Computed values

[r2SCAN] KSbTe2 (P4mm): volume = 39.6 Å³/atom
[CAM-B3LYP] CsAuF6 (R-3m): volume = 19.1 Å³/atom
[BEEF-vdW] Zn4N2BrI (R-3m): volume = 16.6 Å³/atom
[PET-OMat-S (machine-learned potential)] NbCoSi (F-43m), uniaxially strained by +1.5% along [111]: volume = 15.1 Å³/atom
[r2SCAN+D3(BJ)] CsMnAs (P4/nmm) (remark: not the ground state; doubtful: it relaxed to a cell whose proportions differ from the given one's by over 8%): volume = 39.6 Å³/atom
[rVV10] As3PS6 (Pm): volume = 22.1 Å³/atom
[rev-vdW-DF2] MnP-type VS: volume = 13.4 Å³/atom [experimental value: volume = 14.11 Å³/atom (diffraction)]
[PET-OMat-S (machine-learned potential)] AuAl4Si (P4/mmm): volume = 18.2 Å³/atom
[PBEsol+D3(BJ)] MgHg3S2Te2 (R3m), -2% (0001) biaxial strain: volume = 27.9 Å³/atom
[r2SCAN+rVV10+SOC] MgSbO2F (P2_1/m), uniaxially strained by +2% along [001]: volume = 13.1 Å³/atom
[BEEF-vdW] antiperovskite Co3PdN: volume = 11.1 Å³/atom
[LDA] ordered CdS0.5Te0.5 (Pmn2_1), 0.5 GPa: volume = 28.0 Å³/atom